DFT-PBEsol predicts that CNNbTa (space group P3m1) has a unit-cell edge length a of 2.979 Å and a cell length c of 5.701 Å.
HSE06@PBE predicts that a 2D sheet of HfPt2Se6 (space group C2/m) (2 layers thick) has a theoretical smallest direct gap of 1.304 eV.
rev-vdW-DF2 gives BiS4SbSn (space group R3m) an average volume per atom of 25.1 A^3/atom.
hybrid DFT (HSE06) predicts that an Al2InSb3(100) slab (space group I-4m2) (film thickness 4.4 Å) has an ionization potential (IP) of 5.39 eV.
DFT-PBE gives a GeNiPd(001) slab (space group P4/nmm) (film thickness 18.6 Å) a work function φ of 4.34 eV.
r2SCAN+rVV10 gives an ordered In0.75Al0.25P(010) slab (space group Cm) (film thickness 6.2 Å) an ionization potential (IP) of 5.60 eV.
DFT-PBE gives Bi_{Si} (site 4 of 7) in ordered Sn0.125Si0.875C (space group Cm) (14.3% Bi doping) (remark: doubtful) a M_tot per cell of 0.425 μ_B and a maximum spin magnetic moment on a single atom of 0.052 μ_B.
DFT-PBEsol gives a chalcopyrite zinc silicon diphosphide(110) slab (space group I-42d) (film thickness 9.5 Å) an ionization potential (IP) of 5.55 eV.
DFT-PBE gives an AlAsGaN(11-20) slab (space group P3m1) (film thickness 5.3 Å) a mean nearest-neighbour distance of 2.034 Å, a film thickness measured between the outermost atomic centers of 4.597 Å and a closest atom–atom distance of 1.838 Å.
MACE-MPA-0 (machine-learned potential) gives LuNbO4 (space group I41/amd) an average volume per atom of 14.4 A^3/atom.
hybrid DFT (HSE06) predicts that ordered In0.5Ga0.5AlO3 (space group R3) has a theoretical maximum bandgap in the neighbourhood of the Fermi energy of 4.668 eV and a theoretical occupied-unoccupied gap of 4.668 eV.
PW91 predicts that CTaV (space group P3m1) has a theoretical band gap of 0.00 eV.
DFT-PBE gives a HfN2Nb(11-20) slab (space group P-6m2) (film thickness 4.6 Å) a surface energy of 2.31 J m-2.
DFT (LDA) predicts that the (10-10) surface of InGaN2 (space group R-3m) (4.6 Å film) has a theoretical band gap of 0.00 eV. When In0.5Ga0.5N (alloy, wurtzite, P63mc) is measured, the band gap is 1.75 eV (film, 295 K, optical absorption).
MACE-MPA-0 (machine-learned potential) predicts that the (11-20) surface of AgAlO2 (space group P63/mmc) (5.8 Å film) has a surface energy of 0.97 J m-2.
DFT-PBEsol gives P_{Ge} (site 3 of 5) in ordered Si0.375Ge0.625 (space group P3m1) (5% P doping) a unit-cell edge length a of 3.946 Å, a cell length c of 12.81 Å, a doped-site bond distance d_avg, averaged over the 4 nearest neighbours of 2.357 Å and an atomic volume change ΔΩ/Ω0 of -0.853 %.
DFT-PBE predicts that an AuPd(110) slab (space group P4/nmm) (film thickness 6.1 Å) has a work function φ of 5.19 eV.
PBE+D4 predicts that a sheet of BiSb3Te6 (space group Cm) (2 layers) has an ionization potential (IP) of 4.63 eV.
PET-MAD-S 1.6 (machine-learned potential) gives β-Nb2N (space group P-31m) an average volume per atom of 13.5 A^3/atom.
DFT-PBE gives ordered Ba0.5Sr0.5ZrO3 (space group Pmn2_1) (remark: doubtful) a mh* (harmonic average over directions) of 5.234 mₑ.
DFT (r2SCAN) predicts that Ge_{B} (next to 1 N) in B2NP (space group R3m) (1 out of 26) has a substitution energy of 5.99 eV.
DFT (LDA) predicts that a Cu2NbTi(100) slab (space group P2/m) (film thickness 14.4 Å) has a theoretical band gap of 0.00 eV.
DFT-PBEsol gives Bi_{Re} in a sheet of MoReS4 (+1.6% in-plane biaxial strain, 25% Bi doping) a density of electronic states g(E) within roughly 0.4 eV on either side of the Fermi level of 0.174 states/eV per atom.
Stillinger-Weber (force field) gives CdS2Se3TeZn5 (space group Cm) a S-wave velocity of the polycrystalline material of 2.621 km s⁻¹ and a Debye temperature from elastic constants of 304.3 K.
DFT-PBEsol predicts that a La2O6S(001) slab (space group C2/c) (film thickness 4.0 Å) has a mean nearest-neighbour distance of 1.806 Å, a film thickness measured between the outermost atomic centers of 2.193 Å and a closest atom–atom distance of 1.482 Å.
DFT (r2SCAN) gives 6H-zinc(II) sulfide (space group P6_3mc) a unit-cell edge length a of 3.809 Å, a cell length c of 18.68 Å, a theoretical density of 4.137 g/cm^3, a mean nearest-neighbour distance of 2.333 Å and a closest atom–atom distance of 2.332 Å. In experiments on it, a = 3.82, c = 18.71 Å (6H) and the density is 4.099 g/cm³ (6H).
DFT (r2SCAN) gives a neutral Cl vacancy in Na3Cl2Br (space group I4/mmm) (30-atom cell, from the pure elements) a formation energy of 4.94 eV.
DFT-PBEsol predicts that the (100) surface of IrPtGeSi (space group Pmn21) (5.4 Å film) has a work function φ of 4.86 eV.
optB88-vdW predicts that O_{i} (q = 0) in Au2O4Sr (space group I4_1/a) (vs. pure elements, 28 atoms/cell) (remark: doubtful: it includes the strain energy of another functional's geometry) has a formation energy of 1.56 eV.
DFT (LDA) predicts that a 2D sheet of ordered InTe0.5Se0.5 (space group Pmn2_1) (2 layers thick) has a mh* (harmonic average over directions) of 1.865 mₑ.
MACE-MPA-0 (machine-learned potential) gives CsErSe4 (space group P4/nbm) (remark: not the ground state; without LO-TO splitting) a highest-frequency Γ mode without LO–TO splitting of 228 cm-1.
MACE-MPA-0 (machine-learned potential) predicts that a neutral O vacancy (next to 2 Hf) in Hf3ZrO8 (space group I-42m) (24-atom cell, from the pure elements) has a formation energy of 5.89 eV.